Crystal & Space group & Case & Functional & Result & measured \\
\hline
annealed (1220 °C/0.001 s) Si stack of 35 nm at 4×10²⁰ P/cm³ over 4×10¹⁸ B/cm³ & - & - & VASP (r²SCAN) with the Fermi model & drive-in distance 5.02 nm; sheet resistance (R$_{sh}$) 147 Ω/sq; abruptness at the junction 0.768 nm/decade; active dopant concentration at the surface 28.8 10¹⁹ cm⁻³ & - \\
Ir$_{3}$SrB & Pm$\bar{3}$m & - & r²SCAN+rVV10 & volume per atom 15.3 Å³/atom & - \\
ZnAc$_{2}$GeO$_{6}$ & Fm$\bar{3}$m & - & r2SCAN meta-GGA & B$_{0}$ 181 GPa; shear modulus G 98 GPa; Young's modulus E 249 GPa & - \\
Bi$_{2}$CsF$_{7}$ & C2/c & - & r2SCAN meta-GGA & volume per atom 17.5 Å³/atom & - \\
orthorhombic HfPbO$_{3}$ & Pbam & - & r2SCAN meta-GGA & net spin moment 0.00 μB per atom & - \\
Au$_{4}$Ca$_{5}$ & P2$_{1}$/c & - & DFT (PBE) & calculated density 6.80 g/cm^3; decomposition energy (negative if stable) -5 meV/atom; cohesive energy E$_{c}$ 3.18 eV/atom; DOS at the Fermi level 0.53 per eV per atom & - \\
AgScSn2S6 & R3 & - & r2SCAN meta-GGA & calculated density 4.18 g/cm^3; decomposition energy (negative if stable) 45 meV/atom; cohesive energy E$_{c}$ 3.94 eV/atom & - \\
Ba6TeO6(O2)3 & R-3 & - & r2SCAN meta-GGA & net spin moment 0.00 μB per atom & - \\
LiVO$_{4}$H$_{2}$ & Fdd2 & - & r2SCAN meta-GGA & electronic contribution to the dielectric constant from r2SCAN 3.14 & - \\
NiP$_{2}$ & Pnnm & no spin & r2SCAN meta-GGA & volume per atom 13.7 Å³/atom & NiP2 (C2/c): volume = 14.59 Å³/atom (diffraction) \\
GaCu & P4/mmm & - & r2SCAN meta-GGA & formation energy from the elements 0.00 eV/atom & - \\
WSc$_{6}$O$_{12}$ & R$\bar{3}$ & - & r2SCAN meta-GGA & formation energy from the elements -3.56 eV/atom & formation enthalpy = -6577.2 kJ/mol \\